Within rev-vdW-DF2, a (010) surface slab of CsRbTlBi intermetallic (~9 Å thick, indexed on the ordered crystal's axes) is found to have a work function of 2.62 eV.
Within HSE, a neutral Se vacancy (site 4 of 6) in Hg4SiSe6 (space group Cc) (44-atom cell) is found to have a mean radial displacement of the defect's first coordination shell (positive outward) of -0.101 Å and a greatest distance moved by any host atom of 2.627 Å.
Within HSE12+SOC, the (100) surface of BaCuSi (space group P4/nmm) (10.4 Å film) is found to have a density of states within about 0.2 eV of the Fermi energy of 0.260 states/eV per atom.
Within HSE, the (0001) surface of MnFe4 (space group R-3m) (4.0 Å film) (remark: doubtful: it includes the strain energy of another functional's geometry) is found to have a surface energy σ of 2.22 J/m^2.
The (100) surface of copper indium antimonide Cu₂In₂Sb (space group C2/m, #12) (film thickness 4.3 Å) was studied in optB86b-vdW, where its work function equals 4.62 eV.
Within HSE12, the (11-20) surface of InSn intermetallic (space group P-6m2, #187) (film thickness 14.6 Å) is found to have a computed electronic band gap of 0.00 eV. In the lab, bulk InSn (phase not stated) shows a band gap of 0 eV (a metal, no gap).
A neutral Pt vacancy in Pt3Pd5 (space group R-3m) (32-atom cell) was studied in GGA-PBEsol, where its density of states within about 0.4 eV of the Fermi energy equals 1.616 states/eV per atom.
Within r²SCAN+D3(BJ), a sheet of Cu2STe (space group P4mm) (3 layers) is found to have a mean nearest-neighbor separation of 2.358 Å, a z_max − z_min of the atomic positions of 14.43 Å and an average layer-to-layer distance of 5.619 Å.
ordered Hf₀.₇₅Ti₀.₂₅Mo₂ (space group P-4m2, #115) was studied in GGA-PBEsol, where its V/N equals 17.3 Å^3/atom.
Within LAK, Sc_Ge in A15 triniobium germanide (25% Sc substitution) is found to have a density of states within about 0.4 eV of the Fermi energy of 0.884 states/eV per atom.
A 2D sheet of 4H-cadmium dibromide (1L nanosheet) was studied in HSE12s, where its valence band maximum below the vacuum level equals 8.23 eV.
Neutral Bᵢ in ZrCuAl intermetallic (space group P-6m2, #187) (pure-element reservoirs, 36-atom supercell) was studied in SOGGA (remark: doubtful: it includes the strain energy of another functional's geometry), where its formation energy E_f equals 0.00 eV.
Within optPBE-vdW, neutral V_Mg in a sheet of magnesium manganese iodide Mg₂MnI₆ (36-site supercell) is found to have a work function of 5.90 eV.
The (010) surface of MnPt3Cu (space group Cmcm) (9.2 Å film) was studied in HSE (remark: not the ground state), where its density of states within about 0.2 eV of the Fermi energy equals 0.350 states/eV per atom, its spin polarization P close to the Fermi level equals -20.27 % and its maximum local spin moment equals 4.305 Bohr magnetons.
Sc_Ti in Heusler TiCo₂Al (space group Fm-3m, #225) (1 out of 8) was studied in GGA-PBEsol, where its density of states within about 0.4 eV of the Fermi energy equals 0.570 states/eV per atom, its spin polarization P close to the Fermi level equals 37.86 %, its total magnetic moment per cell equals 6.702 Bohr magnetons and its maximum local spin moment equals 0.520 Bohr magnetons.
Within AM05, the (100) surface of Pt₂NiZn intermetallic (space group I4/mmm, #139) (film thickness 9.7 Å) is found to have a magnetization M of 0.24 μB/atom.
Within GGA-PBEsol, neutral Cᵢ in Ti₃GeN (space group Cmcm, #63) (30-site supercell) is found to have a density of states within about 0.4 eV of the Fermi energy of 0.534 states/eV per atom.
Ru_V in tetragonal lanthanum orthovanadate (1 out of 6) was studied in HSE (remark: doubtful), where its computed widest band gap in the vicinity of the Fermi level equals 1.913 eV. In experiments on undoped LaVO4 (monoclinic monazite, P21/c), the band gap is 3.5 eV (powder).
Within r²SCAN, Zn_Mn in MnPtNi₂ intermetallic (space group I-4m2, #119) (1 out of 8) (remark: doubtful) is found to have a total magnetic moment per cell of 7.118 Bohr magnetons.
V substituting for Zr in ZrTaC2 (space group R-3m) (1 in 8) was studied in HSE, where its ΔE_sub equals 1.91 eV.
Within r²SCAN, the (11-20) surface of ScRu₂CoGa₄ intermetallic (space group R-3m, #166) (film thickness 8.5 Å) is found to have a density of states within about 0.2 eV of the Fermi energy of 0.662 states/eV per atom.
Within r²SCAN, the (100) surface of tantalum tungsten carbide Ta₄WC₅ (space group C2/m, #12) (film thickness 13.5 Å) is found to have a surface energy σ of 3.25 J/m^2.
Within vdW-DF-C09, the (11-20) surface of Ta3WC3 (space group R3m) (7.7 Å film) is found to have a computed electronic band gap of 0.00 eV.
Within GGA-PBEsol, Pt_Rh (11-fold site) in SrRh₆Sb₃As (space group P-6m2, #187) (1 out of 18) is found to have a ΔE_sub of 0.36 eV.